Computed values

We ran PBE on Sr2HfSnO6 (strontium hafnium tin oxide) in #225 and found that its energy of formation is -2.7 eV per atom. We ran PBEsol on intermetallic AuAgSn8 in #21 (+0.75% isotropic strain within the (001) plane) and found that its mean in-plane stress, positive in tension is 0.569 GPa. When NbCrS2Se2 in #10 is calculated with vdW-DF2, the density of states within about 0.2 eV of the Fermi level is 0.370 states/eV per atom, the spin polarisation near the Fermi level is 16.92 % and the largest spin moment on one atom is 2.657 μB. When HfSi7C8 in #6 is calculated with PET-OMAD-S+D3(BJ) (machine-learned potential), the lowest optical phonon at the zone centre (negative if imaginary) is 92.21 cm⁻¹. We ran WC on intermetallic PtAgCuTa in #47 (remark: doubtful) and found that its density of states within about 0.2 eV of the Fermi level is 0.687 states/eV per atom and its mean Fermi velocity is 3.694 10⁵ m/s. We ran LDA on Al3In2P4As in #160 and found that its volume is 23 Å³ per atom. When KSbO3 in #148 (under +6.75% shear between [0001] and [11-20]) is calculated with LDA, the mean electron mass is 0.43 electron masses. When HfNbTi2O8 in Cm (-1.6% biaxial strain in the (100) plane) is calculated with SevenNet-l3i5 (machine-learned potential), the volume is 13 Å³ per atom. When YLaCo2Si2 (yttrium lanthanum cobalt silicide) in #99 (at p = 4 GPa) is calculated with PBEsol, the lattice constant a is 3.897 Å, the lattice constant c is 6.815 Å, the density is 6.446 g/cm³, the mean distance to the nearest neighbour is 2.494 Å, the shortest distance from Y to its first shell of neighbours is 2.854 Å and the longest distance from Y to its first shell of neighbours is 3.269 Å. We ran PBEsol on LiAgH3 (lithium silver hydride) in #161 and found that its computed band gap is 0.0 eV. When wurtzite MgO is calculated with PBEsol (remark: without LO-TO splitting), the top optical phonon is 521 cm⁻¹. Measurements on MgO (rocksalt, Fm-3m) find a highest zone-centre phonon of 401 cm⁻¹ (powder, IR absorption). We ran PBE on intermetallic W4Pt3 in #107 and found that its computed band gap is 0.0 eV.